Computed values

Neutral interstitial carbon in tetragonal ordered Hf0.2Zr0.8C (I4/mmm) (pure-element reservoirs, 50-atom supercell) was studied in DFT-PBEsol, where its ΔEf equals 3.53 eV.
Within DFT-PBEsol, a neutral rhodium vacancy in tetragonal ScRh2NiB (P4/mmm) (pure-element reservoirs, 30-atom supercell) is found to have a ΔEf of 1.94 eV.
tetragonal Au2AgAl (P4/mmm) was studied in AM05 (remark: doubtful: it includes the strain energy of another functional's geometry), where its ΔEf equals -0.27 eV atom⁻¹.
Within DFT-HSE06, a thin (010)-oriented layer of BeZnSe2 (thickness ≈ 8 Å, indexed as {110} in the underlying cubic cell, Te substituted for the outermost Se) is found to have an electron affinity of 3.00 eV.
Within DFT-PBEsol, the (11-20) surface of rhombohedral V2IrC (R3m) (film 8.5 angstroms in thickness) is found to have a surface formation energy of 3.48 J/m2.
A neutral boron vacancy in rhombohedral SrInB2O6 (R-3) (pure-element reservoirs, 40-atom supercell) was studied in DFT-HSE06 (remark: doubtful: it includes the strain energy of another functional's geometry), where its ΔEf equals 5.41 eV.
Within PET-MAD-S 1.6 (machine-learned potential), tetragonal TaW7 (P-4m2) is found to have an atomic volume of 16.4 Å³/atom.
Within AM05, trigonal Hf3NbAl2C2 (P3m1) is found to have a density of states N(E) averaged over approximately EF ± 0.4 eV of 0.343 states/eV per atom.
The (10-10) surface of trigonal TiNi3Zn2 (P-3m1) (film 7.1 angstroms in thickness) was studied in DFT-HSE06 (remark: doubtful: it includes the strain energy of another functional's geometry), where its surface formation energy equals 1.97 J/m2.
The (11-20) surface of rhombohedral MgSnF6 (magnesium hexafluorostannate) (R-3) (film 13.3 angstroms in thickness) was studied in HSE12, where its electron affinity equals 3.83 eV.
A sulfur dopant on an oxygen site (site 5 of 5) in monoclinic Y2Si2O7 (yttrium disilicate) (P21/m) (1 out of 28) was studied in AK13, where its theoretical widest DOS gap near the Fermi level EF equals 6.026 eV and its theoretical energy gap between occupied and unoccupied states equals 6.026 eV.
Y2PdAs2 (P63mc) was studied in DFT-PBEsol, where its atomic volume equals 21.2 Å³/atom.
Within BLYP, a thin (101)-oriented layer of Ca3La4 (thickness ≈ 11 Å, indexed as {771} in the underlying cubic cell, Sr substituted for the outermost Ca) is found to have a density of states N(E) averaged over approximately EF ± 0.2 eV of 1.396 states/eV per atom.
Within BLYP, lonsdaleite silicon is found to have an atomic volume of 21.7 Å³/atom. In the lab, Si (Fd-3m) shows a volume of 20.02 Å³/atom (diffraction).
A neutral arsenic vacancy in monoclinic AgGeAsO5 (C2/c) (32-atom supercell) was studied in DFT-PBEsol (remark: doubtful: the cell isn't fully relaxed), where its net spin magnetization integrated over the cell equals 0.842 Bohr magnetons and its largest local spin magnetic moment μ_spin equals 0.196 Bohr magnetons.
Within DFT-HSE06, the (11-20) surface of trigonal Cs3RbK2Sb2 (P3m1) (film 12.3 angstroms in thickness) is found to have an ionisation energy of 2.52 eV.
The (11-20) surface of rhombohedral Ru2CoNi (R-3m) (film 5.2 angstroms in thickness) was studied in DFT-PBEsol, where its surface formation energy equals 2.98 J/m2.
Within DFT-HSE06, a neutral silicon vacancy (site 3 of 3) in monoclinic ordered Sn0.0625Ge0.75Si0.1875 (Pm) (pure-element reservoirs, 32-atom supercell) is found to have a ΔEf of 1.69 eV.
orthorhombic Sr3Pd3Ga2Sn (Amm2) was studied in DFT-HSE06, where its theoretical energy gap equals 0.00 eV.
A neutral Hf-on-Sn antisite in Hf4SnAsN2 (P-6m2) (32-atom cell) was studied in DFT-PBEsol (remark: doubtful), where its density of states N(E) averaged over approximately EF ± 0.4 eV equals 0.399 states/eV per atom.
SnGe4C (I-4m2) was studied in PET-OMAD-S (machine-learned potential), where its ΔEf equals 0.45 eV atom⁻¹.
A nickel dopant on a zirconium site in hexagonal Zr3O (P6322) (1 out of 18) was studied in DFT-r2SCAN, where its energy of substitution equals 1.49 eV.
Within DFT-PBEsol, Cu substituting for Be in BaBePH (P3m1) (1 in 9) (remark: doubtful) is found to have a net spin magnetization integrated over the cell of 0.400 Bohr magnetons and a largest local spin magnetic moment μ_spin of 0.069 Bohr magnetons.
Within DFT (LDA), BaY2O4 (Fd-3m) is found to have a theoretical widest DOS gap near the Fermi level EF of 3.322 eV and a theoretical energy gap between occupied and unoccupied states of 3.322 eV.
A tantalum dopant on a hafnium site (6-fold site) in tetragonal Hf3Ge2 (P4/mbm) (with 16.7% tantalum) was studied in PBEsol+SOC, where its density of states N(E) averaged over approximately EF ± 0.4 eV equals 0.604 states/eV per atom.
Within MACE-MPA-0 (machine-learned potential), tetragonal RuNi4Al5 (P4/mmm) is found to have a c44 of 108.9 GPa, a VRH Poisson's ratio of 0.294, a polycrystalline longitudinal sound velocity of 6.698 km/s, an isotropic aggregate VS of 3.617 km/s and a ΘD (elastic) of 519.4 K.
Within DFT-r2SCAN, an indium dopant on a tin site in monoclinic SrSn2Se3 (C2/m) (1 out of 10) is found to have a theoretical widest DOS gap near the Fermi level EF of 0.593 eV and a theoretical energy gap between occupied and unoccupied states of 0.000 eV.
Within r²SCAN+SOC, a nitrogen dopant on a carbon site in rhombohedral MgHf2C (R-3m) (1 out of 13) is found to have a density of states N(E) averaged over approximately EF ± 0.4 eV of 0.428 states/eV per atom.
A ruthenium dopant on a copper site (site 1 of 3) in triclinic Cu2C3S3 (P-1) (1 out of 8) was studied in DFT (LDA), where its density of states N(E) averaged over approximately EF ± 0.4 eV equals 0.279 states/eV per atom, its electron spin polarization in an energy window around EF equals -6.66 %, its net spin magnetization integrated over the cell equals 1.006 Bohr magnetons and its largest local spin magnetic moment μ_spin equals 0.693 Bohr magnetons.
Within DFT-PBEsol, K substituting for Ba in BaCuGe3 (I4mm) (1 in 5) is found to have a density of states N(E) averaged over approximately EF ± 0.4 eV of 0.269 states/eV per atom.
cubic ordered CoAl0.5Ga1.5 (Pn-3m) was studied in WC (remark: doubtful: it includes the strain energy of another functional's geometry), where its mixing energy relative to CoAl2 and CoGa2 in the Fm-3m structure equals -2.275 meV atom⁻¹.
Within SCAN+rVV10, orthorhombic MoPb3O8 (Immm) (remark: doubtful: it includes the strain energy of another functional's geometry) is found to have a ΔEf of -1.32 eV atom⁻¹.